Calculated properties

HSE06 predicts that KHo2CuSe4 (space group Cmcm) has an electronic permittivity of 6.18, a refractive index of 2.49, a birefringence of 0.160, a reflectance below the gap of 0.182 and an electronic polarisability of 30.0 Å³ per formula unit. HSE06 gives rhombohedral LaAlO3 (space group R-3c) an electronic permittivity of 4.18, a refractive index of 2.04, a birefringence of 0.010, a reflectance below the gap of 0.118 and an electronic polarisability of 6.70 Å³ per formula unit. Experiment gives LaAlO3 (R-3c) an electronic permittivity of 4.51 (perovskite, single crystal, FTIR reflectivity with factorized TO-LO fit) and a refractive index of 2 (at 1240 nm, spectroscopic ellipsometry). HSE06 gives BeTe (space group F-43m) an electronic permittivity of 6.78, a refractive index of 2.60, a birefringence of 0.000, a reflectance below the gap of 0.198 and an electronic polarisability of 7.12 Å³ per formula unit. Experimentally, it has an electronic permittivity of 7 (zinc blende, 298 K, infrared reflection) and a refractive index of 2.65 (at 589 nm). HSE06 predicts that Ba5Nb2O10 (space group Cmc2_1) has an electronic permittivity of 3.85, a refractive index of 1.96, a birefringence of 0.054, a reflectance below the gap of 0.106 and an electronic polarisability of 33.9 Å³ per formula unit. r²SCAN gives Rb2NaRhF6 (space group Fm-3m) an electronic permittivity of 2.32, an ionic permittivity of 3.23, a refractive index of 1.52, a birefringence of 0.000, a reflectance below the gap of 0.043 and an electronic polarisability of 11.1 Å³ per formula unit. HSE06 gives Gd2V2O7 (space group C2) an electronic permittivity of 4.34, a refractive index of 2.08, a birefringence of 0.238, a reflectance below the gap of 0.124 and an electronic polarisability of 20.6 Å³ per formula unit. HSE06 predicts that BaRuTeO6 (space group P312) has an electronic permittivity of 3.89, a refractive index of 1.97, a birefringence of 0.327, a reflectance below the gap of 0.107 and an electronic polarisability of 16.2 Å³ per formula unit. HSE06 predicts that KNaReH9 (space group Pnma) has an electronic permittivity of 2.86, a refractive index of 1.69, a birefringence of 0.009, a reflectance below the gap of 0.066 and an electronic polarisability of 11.3 Å³ per formula unit. r²SCAN gives Ba(ClO4)2 (space group Fddd) an electronic permittivity of 2.53, an ionic permittivity of 5.29, a refractive index of 1.59, a birefringence of 0.033, a reflectance below the gap of 0.052 and an electronic polarisability of 12.4 Å³ per formula unit. HSE06 predicts that Y3MnO7 (space group C2221) has an electronic permittivity of 5.13, a refractive index of 2.27, a birefringence of 0.265, a reflectance below the gap of 0.150 and an electronic polarisability of 19.2 Å³ per formula unit. r²SCAN gives luzonite-type InGa3P4 an electronic permittivity of 9.54, an ionic permittivity of 2.35, a refractive index of 3.09, a birefringence of 0.000, a reflectance below the gap of 0.261 and an electronic polarisability of 30.5 Å³ per formula unit. HSE06 predicts that Ca2Cr2O7 (space group P-1) has an electronic permittivity of 3.90, a refractive index of 1.97, a birefringence of 0.209, a reflectance below the gap of 0.107 and an electronic polarisability of 16.6 Å³ per formula unit. r²SCAN predicts that RbCO2N4 (space group C2/c) has an electronic permittivity of 3.02, an ionic permittivity of 3.50, a refractive index of 1.74, a birefringence of 0.634, a reflectance below the gap of 0.073 and an electronic polarisability of 10.9 Å³ per formula unit. HSE06 predicts that Ba3CrO6 (space group Cmc2_1) has an electronic permittivity of 3.35, a refractive index of 1.83, a birefringence of 0.133, a reflectance below the gap of 0.086 and an electronic polarisability of 21.2 Å³ per formula unit. HSE06 gives BiAuSeS (space group R3m) an electronic permittivity of 8.84, a refractive index of 2.97, a birefringence of 0.024, a reflectance below the gap of 0.247 and an electronic polarisability of 20.6 Å³ per formula unit. HSE06 predicts that SrNb4O11 (space group P6_322) has an electronic permittivity of 5.07, a refractive index of 2.25, a birefringence of 0.067, a reflectance below the gap of 0.148 and an electronic polarisability of 29.0 Å³ per formula unit. HSE06 predicts that Ca2VO4 (space group I-42d) has an electronic permittivity of 3.17, a refractive index of 1.78, a birefringence of 0.081, a reflectance below the gap of 0.079 and an electronic polarisability of 10.4 Å³ per formula unit. HSE06 gives BiIn2SbO8 (space group Cmmm) an electronic permittivity of 4.52, a refractive index of 2.13, a birefringence of 0.201, a reflectance below the gap of 0.130 and an electronic polarisability of 19.8 Å³ per formula unit. r²SCAN gives ZnS (space group P6_3mc) an electronic permittivity of 5.43, an ionic permittivity of 3.09, a refractive index of 2.33, a birefringence of 0.002, a reflectance below the gap of 0.160 and an electronic polarisability of 5.57 Å³ per formula unit. In experiments on ZnS (cubic, F-43m), the electronic permittivity is 5.1 (298 K). In experiments on ZnS (phase not stated), the refractive index is 2.4 (Ag-activated). In experiments on ZnS (wurtzite, P63mc), the size of the birefringence is 0.004 (single crystal, at 1400 nm). r2SCAN+U and HSE06 predicts that Sr2YMoO6 (space group C2/m) has an electronic permittivity of 4.34, an ionic permittivity of 29.2, a refractive index of 2.08, a birefringence of 0.011, a reflectance below the gap of 0.123 and an electronic polarisability of 17.6 Å³ per formula unit. r2SCAN and r2SCAN+rVV10 gives In7S10 (space group R32) an electronic permittivity of 5.43, an ionic permittivity of 5.23, a refractive index of 2.33, a birefringence of 0.095, a reflectance below the gap of 0.159 and an electronic polarisability of 63.6 Å³ per formula unit. HSE06 gives K2TcF6 (space group P-3m1) an electronic permittivity of 2.21, a refractive index of 1.49, a birefringence of 0.023, a reflectance below the gap of 0.038 and an electronic polarisability of 9.15 Å³ per formula unit. r2SCAN+rVV10 and HSE06 gives C16H20CoO10 (space group P-1) an electronic permittivity of 2.83, an ionic permittivity of 1.60, a refractive index of 1.68, a birefringence of 0.376, a reflectance below the gap of 0.065 and an electronic polarisability of 35.9 Å³ per formula unit. HSE06 gives La2O2Te (space group I4/mmm) an electronic permittivity of 5.89, a refractive index of 2.43, a birefringence of 0.196, a reflectance below the gap of 0.173 and an electronic polarisability of 16.6 Å³ per formula unit. r²SCAN gives SbB2O4F (space group P3_2) an electronic permittivity of 3.49, an ionic permittivity of 11.4, a refractive index of 1.87, a birefringence of 0.059, a reflectance below the gap of 0.092 and an electronic polarisability of 9.15 Å³ per formula unit. HSE06 predicts that Ni2In-type SrF2 (space group P63/mmc) has an electronic permittivity of 2.34, a refractive index of 1.53, a birefringence of 0.043, a reflectance below the gap of 0.044 and an electronic polarisability of 3.09 Å³ per formula unit. In experiments on SrF2 (C1, Fm-3m), the refractive index is 1.442 (at 589 nm). In experiments on SrF2 (fluorite, Fm-3m), the electronic permittivity is 2.07. r²SCAN gives KP4N7 (space group Pnma) an electronic permittivity of 3.84, an ionic permittivity of 4.67, a refractive index of 1.96, a birefringence of 0.018, a reflectance below the gap of 0.105 and an electronic polarisability of 16.4 Å³ per formula unit. HSE06 predicts that B4CO4 (space group I-4) has an electronic permittivity of 3.58, a refractive index of 1.89, a birefringence of 0.011, a reflectance below the gap of 0.095 and an electronic polarisability of 6.61 Å³ per formula unit. r2SCAN and HSE06 gives SrFe2OS2 (space group Pmmn) an electronic permittivity of 6.58, an ionic permittivity of 5.93, a refractive index of 2.57, a birefringence of 0.749, a reflectance below the gap of 0.193 and an electronic polarisability of 17.4 Å³ per formula unit. r²SCAN predicts that Cu3VSeS3 (space group R3m) has an electronic permittivity of 7.07, an ionic permittivity of 0.37, a refractive index of 2.66, a birefringence of 0.015, a reflectance below the gap of 0.206 and an electronic polarisability of 25.5 Å³ per formula unit. r2SCAN and r2SCAN+rVV10 predicts that Ca2ZnSbAs (space group P2_1/m) has an electronic permittivity of 9.85, an ionic permittivity of 6.89, a refractive index of 3.14, a birefringence of 0.526, a reflectance below the gap of 0.267 and an electronic polarisability of 24.3 Å³ per formula unit. HSE06 predicts that FeN2F2 (space group C2/m) has an electronic permittivity of 2.08, a refractive index of 1.44, a birefringence of 0.030, a reflectance below the gap of 0.033 and an electronic polarisability of 4.46 Å³ per formula unit.